First-principles data

alpha-Sn was studied in AM05, where its average volume per atom equals 35.2 Å3/atom. Experiment gives it a volume of 34.19 Å³/atom (diffraction).
delta-MoN (space group P6₃mc, #186) was studied in HSEsol, where its average volume per atom equals 9.7 Å3/atom. When MoN (P63mc) is measured, the volume is 10.01 Å³/atom (diffraction).
Within DFT (PBEsol), CaFe₄Sb₁₂ skutterudite is found to have an average volume per atom of 21.9 Å3/atom.
Within vdW-DF-cx, rock salt AgF (space group Fm3̄m, #225) is found to have an average volume per atom of 14.8 Å3/atom. As measured, it has a volume of 14.89 Å³/atom (diffraction).
Ba3Dy2P4S16 (space group Pbcn) was studied in vdW-DF3-opt2, where its average volume per atom equals 24.3 Å3/atom. When Ba3Dy2P4S16 (Pbcn) is measured, the volume is 24.72 Å³/atom (293 K, diffraction).
Within AM05, CeIr2 (space group Fd-3m) is found to have an average volume per atom of 17.7 Å3/atom.
zircon-type LuVO₄ was studied in optB86b-vdW, where its average volume per atom equals 12.8 Å3/atom. In the lab, it shows a volume of 12.80 Å³/atom (298 K, diffraction).
Within r²SCANh, Ca1 O6 V2 (space group C2/m, #12) is found to have an average volume per atom of 14.1 Å3/atom.
As1 I1 Se1 (space group P2₁/c, #14) was studied in revPBE+D3, where its average volume per atom equals 27.1 Å3/atom. Experiment gives As1 I1 Se1 (P21/c) a volume of 30.09 Å³/atom (diffraction).
Within revPBE+D3, delafossite CoPdO₂ is found to have an average volume per atom of 10.3 Å3/atom.
Within MS2, NbRh3 (space group Pm-3m) is found to have an average volume per atom of 14.3 Å3/atom. When NbRh3 (Pm-3m) is measured, the volume is 14.43 Å³/atom (diffraction).
TmFeO3 (space group Pnma) was studied in revPBE, where its average volume per atom equals 11.4 Å3/atom. Experimentally, it has a volume of 11.10 Å³/atom (diffraction).
Within vdW-DF3-opt2, inyoite (CaB₃O₃(OH)₅·4H₂O) (remark: it relaxed far from the starting structure) is found to have an average volume per atom of 8.1 Å3/atom.
B2 Co3 Lu1 (space group P6/mmm, #191) was studied in DFT-LDA, where its average volume per atom equals 10.0 Å3/atom. When it is measured, the volume is 10.77 Å³/atom (diffraction).
Within r²SCAN0, AuCu3-type TmIn₃ is found to have an average volume per atom of 23.7 Å3/atom. Experiment gives TmIn3 (Pm-3m) a volume of 23.72 Å³/atom (diffraction).
Within r2SCAN meta-GGA, In3 Pd2 (space group P3̄m1, #164) is found to have an average volume per atom of 20.1 Å3/atom.
Within rev-vdW-DF2, rutile FeF₂ (space group P4₂/mnm, #136) is found to have an average volume per atom of 12.2 Å3/atom. When it is measured, the volume is 12.16 Å³/atom (diffraction).
Within HSEsol, GaSb-I is found to have an average volume per atom of 28.1 Å3/atom.
Within vdW-DF-cx, alpha-P4S3 (space group Pnma) is found to have an average volume per atom of 23.5 Å3/atom. In experiments on P4S3 (Pnma), the volume is 24.29 Å³/atom (diffraction).
Within HSE06+D3, Cd1 Cs1 Se3 Y1 (space group Cmcm, #63) is found to have an average volume per atom of 29.7 Å3/atom. When it is measured, the volume is 30.91 Å³/atom (153 K, diffraction).
cubic GaV₄S₈ was studied in BLYP, where its average volume per atom equals 19.0 Å3/atom. In the lab, GaV4S8 (F-43m) shows a volume of 17.34 Å³/atom (diffraction).
Within revPBE, monoclinic NaNiO₂ is found to have an average volume per atom of 10.6 Å3/atom. Experiment gives NaNiO2 (C2/m) a volume of 9.98 Å³/atom (diffraction).
Within vdW-DF2, Ba3 Cl1 In1 S4 (space group I4/mcm, #140) is found to have an average volume per atom of 30.6 Å3/atom. In experiments on it, the volume is 27.93 Å³/atom (296 K, diffraction).
S4 Tl3 V1 (space group I4̄3m, #217) was studied in optB86b-vdW, where its average volume per atom equals 26.6 Å3/atom. In the lab, it shows a volume of 26.41 Å³/atom (diffraction).